First-principles data

At the HSE06@PBE level, a free-standing 2D crystal of Al2SeS (biaxially strained in plane by +2%) (remark: doubtful) shows an EA of 3.7 eV.

At the MACE-MPA-0 (machine-learned potential) level, Hg4SSe3 (Cm, no. 8) shows a V/N of 30 A^3/atom.

According to PET-OMAD-S (machine-learned potential), Cs2CdSnCl6 (P4/mmm) (remark: without LO-TO splitting) has a highest optical phonon frequency at Γ of 240 cm-1.

At the GGA-PBEsol level, BaPbNiO3 (Imm2, no. 44) (under 2.5 GPa pressure) shows a lattice constant a of 3.709 Å, a cell parameter along the b axis of 3.827 Å, a c-axis lattice parameter of 12.80 Å, a crystallographic density Dx of 8.243 g/cm^3 and an average nearest-neighbor distance ⟨dNN⟩ of 2.111 Å.

According to HSE, LiYSe2 (R-3m, no. 166) has a calculated energy gap of 2.2 eV.

At the PBEsol+U level, cubic SrMoO3 (Pm-3m) shows an average DOS within approximately ±0.2 eV of the Fermi level of 0.355 states/eV per atom.

According to GGA-PBE, Ba3SrO4 (Pm-3m, no. 221) (shear strain of +0.75% between the [110] and [001] directions) has a strain energy per atom of 0.145 meV atom⁻¹ and a tangential stress of 0.295 GPa.

According to DFT-LDA, La2RuAlO6 (I4/m, no. 87) (under biaxial strain of +1% in the (001) plane) has an average DOS within approximately ±0.2 eV of the Fermi level of 0.463 states/eV per atom, an electron spin polarization in an energy window around EF of -66.80 % and a largest on-site spin moment of 0.677 μB.

At the GGA-PBEsol level, BeCd4Se2Te3 (Cm, no. 8) (+2% axial strain in the [001] direction) shows a strain energy per atom of 1.144 meV atom⁻¹ and a σ (uniaxial, tension positive) of 0.679 GPa.

According to MACE-MPA-0 (machine-learned potential), GeZrO4 (P4/nbm, no. 125) has a V/N of 11 A^3/atom. Measurements on GeZrO4 (I41/a) find a volume of 10.41 Å³/atom (diffraction).

At the PET-OMat-S (machine-learned potential) level, Ga3AlAs4 (P1, no. 1) (ordered Cm structure with 42% unlike-atom pairs) shows a relative energy vs. Pm ordering of -0.021 meV atom⁻¹.

According to r²SCAN, ZrAgZnC2 (I-4m2, no. 119) (under biaxial strain of -2.4% in the (001) plane) has a V/N of 18 A^3/atom.

At the GGA-PBEsol level, CsPbClI2 (Pmmm, no. 47) shows a bulk modulus B0 of 18 GPa.

At the vdW-DF-cx level, BN (P6_3/mmc, no. 194) shows a softest optical mode frequency at q = 0 (negative if unstable) of 40.11 cm-1.

According to GGA-PBE, InGaZnO4 (R3m, no. 160) (under biaxial strain of -2% in the (0001) plane) has a strain energy per atom of 8.349 meV atom⁻¹ and an average of the two in-plane principal stresses (tension taken as positive) of -5.567 GPa.

According to DFT-LDA, FeTe (Cmme, no. 67) has an average DOS within approximately ±0.4 eV of the Fermi level of 0.871 states/eV per atom and a largest on-site spin moment of 1.643 μB. In the lab, FeTe (P4/nmm) shows an ordered moment of 2 μB (for Fe, approximate, slightly off-stoichiometric).

At the GGA-PBE level, CdZnTe2 (P3m1, no. 156) shows a V/N of 33 A^3/atom.

According to LAK, ZrCo6Ge3Si3 (P-6m2, no. 187) has a calculated energy gap of 0.0 eV.

At the PET-OMat-S (machine-learned potential) level, Cu6SbAsSe8 (Amm2, no. 38) (+1.5% biaxial strain in (001), no Poisson relaxation) shows a strain energy per atom of 4.079 meV atom⁻¹ and an average of the two in-plane principal stresses (tension taken as positive) of 1.860 GPa.

At the GGA-PBEsol level, HgZnAl6 (P4/mmm, no. 123) (under biaxial strain of +1.2% in the (110) plane) shows an average DOS within approximately ±0.2 eV of the Fermi level of 0.373 states/eV per atom and an average of the two in-plane principal stresses (tension taken as positive) of 1.346 GPa.

At the SevenNet-l3i5 (machine-learned potential) level, TaNbO4 (Cmmm, no. 65) (under 9 GPa pressure) shows a V/N of 12 A^3/atom.

At the PBE+D3(BJ) level, SbVS4 (P3m1, no. 156) (under biaxial strain of -1% in the (0001) plane) shows a lattice constant a of 3.434 Å, a c-axis lattice parameter of 11.53 Å, a crystallographic density Dx of 4.247 g/cm^3, an average nearest-neighbor distance ⟨dNN⟩ of 2.488 Å, a shortest Sb nearest-neighbour distance of 2.578 Å and a maximum first-shell bond length around antimony of 2.578 Å.

According to revPBE, Pt4GeSi3 (Pmn2_1, no. 31) (under biaxial strain of +3.6% in the (010) plane) has an average DOS within approximately ±0.4 eV of the Fermi level of 0.262 states/eV per atom.

According to GGA-PBEsol, Co8SiN (P-42m, no. 111) (remark: doubtful) has a total magnetic moment per atom of 0.8 μ_B/atom.